Calculated properties

In the lab, FeSb3 (Im-3) shows a bulk modulus of 86 GPa (skutterudite (CoAs3 type), powder, high-pressure XRD). When skutterudite FeSb3 is calculated with r2SCAN, the B0 is 72 GPa.
We ran r2SCAN+rVV10 on Nb4Sb3Se4S4 in P-1 and found that its B0 is 35 GPa.
We ran r2SCAN on Ca2CO4 in Pnma and found that its B0 is 121 GPa.
We ran r2SCAN on Si3CO4 in Cmcm and found that its B0 is 84 GPa.
We ran r2SCAN+rVV10 on AlPS4 in P-42c and found that its B0 is 20 GPa.
We ran r2SCAN on YRuSi2 in Cmcm and found that its B0 is 134 GPa.
When TaMoS3 in P6_322 is calculated with r2SCAN, the B0 is 122 GPa.
We ran r2SCAN on YTiSi in I4/mmm and found that its B0 is 91 GPa.